formula; space group; method; remark; calculated energy gap [eV]; measured
LaTiTeO6; #149; r2SCAN; -; 0.00; -
CaMo3(BO3)4; #5; HSE06; -; 0.86; -
Zn2Mn9O13; #2; r2SCAN+U; -; 0.58; -
PdP2S6; #5; HSE06; -; 1.28; -
Zr2(PO4)2(SeO4); #9; HSE06; -; 5.43; -
Y4SnTe2S; #74; HSE06; -; 0.00; -
TbAs; Fm-3m; HSE06; 4f levels left out; 0.00; -
Na3Y3TcO8; R-3m; r2SCAN; -; 2.14; -
Ni2Pt5Ga; #55; r2SCAN; -; 0.00; -
CsCl5; #12; HSE06; -; 3.50; -
Na4MnIn3Se8; R-3m; r2SCAN; -; 0.00; -
CsErTa6Cl18; #163; HSE06; 4f levels left out; 1.80; -
GeBr3Cl; #31; HSE06; -; 4.37; -
BiSnSbO6; #163; HSE06; -; 3.44; BiSnSbO6 (cubic pyrochlore, Fd-3m): band gap = 2.83 eV (powder, UV-vis diffuse reflectance)
CoNi2PtN; P4/mmm; HSE06; -; 0.00; -
Cu2CdGeS4; I-42m; HSE06; -; 1.60; Cu2CdGeS4 (orthorhombic, Pmn21): band gap = 2.05 eV
Tl3Ce2NpS6; #12; HSE06; -; 2.36; -
magnesia; #156; HSE06; -; 5.22; MgO (Fm-3m): band gap = 8.0 eV (probably optical gap)
Ba2PtSb3; #69; r2SCAN+rVV10; -; 0.00; -
tetragonal bismuth cobaltate; #99; HSE06; -; 2.87; band gap = 1.7 eV (tetragonal perovskite, powder, soft X-ray emission and absorption)
manganese trifluoride; #136; HSE06; -; 3.24; -
Co3Ir; Pmm2; HSE06; -; 0.00; -
KBiNiBr6; #149; r2SCAN+U+rVV10; -; 2.68; -
Li3NdSb2; #164; HSE06; 4f levels left out; 0.07; -